Simulation summary

- Ge1 O8 Sn3 [#8]: DFT-PBE density 5.657 g/cm³, mean distance to the nearest neighbour 1.952 Å, lattice constant a 12.80 Å, lattice constant b 3.956 Å, lattice constant c 6.755 Å, β of the conventional cell 107.1 °
- Br4 Ge1 Mg4 [#215]: DFT-PBEsol density 3.107 g/cm³, mean distance to the nearest neighbour 2.735 Å, lattice constant a 6.395 Å, mean distance from the Mg site to its 5 nearest neighbours 2.791 Å
- C1 Hf4 N3 [#166]: DFT (LDA) (remark: doubtful: it includes the strain energy of another functional's geometry) energy relative to the C2/m (form 1) structure 13.50 meV/atom
- As2S3 (diarsenic trisulfide), two-dimensional (2D) nanosheet, +1% in-plane uniaxial strain perpendicular to the shortest lattice vector: DFT-PBEsol electron affinity 3.4 eV
- Co3 Pd1 Si4 [#146], uniaxially strained by +1.5% along [0001], zero transverse strain: DFT (r2SCAN) density of states within about 0.2 eV of the Fermi level 0.419 states/eV per atom, energy relative to the unstrained cell 2.857 meV/atom, uniaxial stress, positive in tension 5.177 GPa
- C1 N2 Ti3 [#164], +1.5% [0001]/[11-20] shear strain: PET-OMAD-S (machine-learned potential) energy relative to the unstrained cell 1.342 meV/atom, shear stress 3.007 GPa
- Ga1 O6 Pb2 V1 [#123], lattice parameters set to Pb2GaNbO6 values: DFT-PBE mean distance to the nearest neighbour 2.111 Å, mean distance from the V site to its 6 nearest neighbours 1.958 Å
- As3 Ga7 P4 [#146]: DFT-PBEsol volume 21 Å³ per atom
- Ag2 I3 [#167]: DFT-PBE density of states within about 0.2 eV of the Fermi level 1.006 states/eV per atom, elastic constant C11 31.28 GPa, elastic constant C12 29.22 GPa, elastic constant C13 24.52 GPa, elastic constant C33 33.14 GPa, elastic constant C44 1.62 GPa
- As1 Bi4 Cl1 Te4 [#12], biaxial ε_∥ = -3%, (100) plane: PBE+D3(BJ) volume 30 Å³ per atom
- In1 N6 Sc1 Y4 [#187]: rVV10 calculated band gap 0.9 eV
- Ca1 O6 Ru2 Sr1 [#38], -1% axial strain in the [010] direction: MACE-MPA-0 (machine-learned potential) volume 12 Å³ per atom
- Cl2 Fe2 O5 Sr3 [#139]: PBE+D3(BJ) density 4.787 g/cm³, mean distance to the nearest neighbour 2.283 Å, lattice constant a 3.912 Å, lattice constant c 23.83 Å, mean distance from the Cl site to its 18 nearest neighbours 3.419 Å [observed: a = 3.947, c = 23.799 Å (powder XRD)]
- Al4S3Se3 [P2/m], +1.5% uniaxial strain along [100], other dimensions held: PBE+D3(BJ) calculated band gap 0.5 eV
- δ2-molybdenum mononitride: DFT-PBE lattice constant a 2.858 Å, lattice constant c 5.689 Å, density 9.074 g/cm³, mean distance to the nearest neighbour 2.178 Å, shortest distance from Mo to its first shell of neighbours 2.178 Å, longest distance from Mo to its first shell of neighbours 2.178 Å [observed: MoN (phase not stated): density 9180 kg/m³]
- O5 Ta1 V1 [#11], +6.75% [100]/[010] shear strain: DFT-PBEsol mean distance to the nearest neighbour 1.791 Å, shortest distance from Ta to its first shell of neighbours 1.882 Å, longest distance from Ta to its first shell of neighbours 2.219 Å
- C7 Ge1 Si6 Sn2 [#156], biaxial ε_∥ = +2.4%, (0001) plane: DFT (LDA) (remark: doubtful) energy relative to the unstrained cell 15.88 meV/atom
- LiSbSe2 [P3m1]: DFT-PBEsol density 4.239 g/cm³, mean distance to the nearest neighbour 2.640 Å, lattice constant a 4.741 Å, lattice constant c 5.768 Å, mean distance from the Li site to its 4 nearest neighbours 2.739 Å
- α-MnTe [P63/mmc]: DFT-PBE density of states at the Fermi level 0.092 states/eV per atom, largest spin moment on one atom 3.867 μB [observed: ordered moment 5 μB (NiAs type, for Mn)]
- high quartz (silicon dioxide), +1% axial strain in the [1-100] direction: PBE+D3(BJ) mean electron effective mass 0.53 electron masses [observed: SiO2 (amorphous): electron mass 0.5 m_e (film, tunnelling effective mass, thermally grown thin oxide, Fowler-Nordheim tunnelling)]
- WO3 [Pm-3m], +0.8% biaxial strain in the (110) plane: WC lowest optical phonon at the zone centre (negative if imaginary) -281.2 cm⁻¹
- wurtzite magnesium telluride, biaxial ε_∥ = -1.5%, (0001) plane: GW (G₀W₀@PBE) calculated smallest direct gap 3.572 eV [observed: unstrained MgTe (β, wurtzite, P63mc): band gap 3.49 eV (direct)]
- Al1 Ga1 P2 [#160], lattice parameters set to GaAlAs2 values: GLLB-SC hole mass (harmonic mean over directions) 0.264 m_e
- cubic barium dichloride, +1% axial strain in the [001] direction: MACE-MPA-0 (machine-learned potential) energy relative to the unstrained cell 0.413 meV/atom, uniaxial stress, positive in tension 0.387 GPa